Simulation summary

Within r²SCAN, Na8VAs4 (Fd-3m, cubic) is found to have an average volume per atom of 24.5 Å³/atom.
TlPaNpO6 (Imma, orthorhombic) was studied in r²SCAN, where its average volume per atom equals 19.6 Å³/atom.
C22H16Cl4CuS18 (P-1, triclinic) was studied in r2SCAN+rVV10, where its average volume per atom equals 14.6 Å³/atom.
NaUBrCl4 (C2/m, monoclinic) was studied in r2SCAN+U, where its average volume per atom equals 36.3 Å³/atom.
In the lab, AlN (P63mc) shows a volume of 10.43 Å³/atom (diffraction). Within r²SCAN, AlN (R3m, rhombohedral) is found to have an average volume per atom of 10.4 Å³/atom.
Within r2SCAN+U, Cs2ZnMnF6 (Fm-3m) is found to have an average volume per atom of 15.6 Å³/atom.
Within r2SCAN+U+rVV10, CsFe2SnBr8 (P1) is found to have an average volume per atom of 33.2 Å³/atom.
Within r²SCAN, TlGd2Cu3S5 (Cmcm) is found to have an average volume per atom of 20.6 Å³/atom.
Fr3RhCl6 (C2/m, monoclinic) was studied in r2SCAN+rVV10, where its average volume per atom equals 34.1 Å³/atom.
Within r2SCAN+U, CrTiF6 (I4/mmm, tetragonal) is found to have an average volume per atom of 15.5 Å³/atom.
Within r2SCAN+U+rVV10, Ni2(SeO3)(SeO4) (Cm, monoclinic) is found to have an average volume per atom of 15.5 Å³/atom.
Within r2SCAN+U, BaLaFe2O6 (P4/mmm, tetragonal) is found to have an average volume per atom of 12.2 Å³/atom.
Within r²SCAN, CaMgCu10 (Pmmm, orthorhombic) is found to have an average volume per atom of 14.1 Å³/atom.
Au6Zn8Ge (R-3, rhombohedral) was studied in r²SCAN, where its average volume per atom equals 17.4 Å³/atom.
Mg6AgGa5 (Cmmm, orthorhombic) was studied in r²SCAN, where its average volume per atom equals 18.4 Å³/atom.
ordered Ba0.75Sr0.25Ag (Pm, monoclinic) was studied in r²SCAN, where its average volume per atom equals 35.0 Å³/atom.
YMn6Ga6 (Imm2, orthorhombic) was studied in r²SCAN, where its average volume per atom equals 15.8 Å³/atom.
Mg5Pt4Ga (P4/mmm, tetragonal) was studied in r²SCAN, where its average volume per atom equals 16.0 Å³/atom.
ordered PbZr0.5Ti0.5O3 (R3, rhombohedral) was studied in r²SCAN, where its average volume per atom equals 13.6 Å³/atom.
Within r2SCAN+U, YBiCr2O6 (R3, rhombohedral) is found to have an average volume per atom of 11.5 Å³/atom.
Hf3Pd2Al7 (R-3m) was studied in r²SCAN, where its average volume per atom equals 16.6 Å³/atom.
C11H11BrO2S (Cc, monoclinic) was studied in r2SCAN+rVV10, where its average volume per atom equals 10.4 Å³/atom.
Within r²SCAN, Na2NpN3 (C2/m) is found to have an average volume per atom of 14.0 Å³/atom.
RbKSiTe2Se (C2/m, monoclinic) was studied in r2SCAN+rVV10, where its average volume per atom equals 36.0 Å³/atom.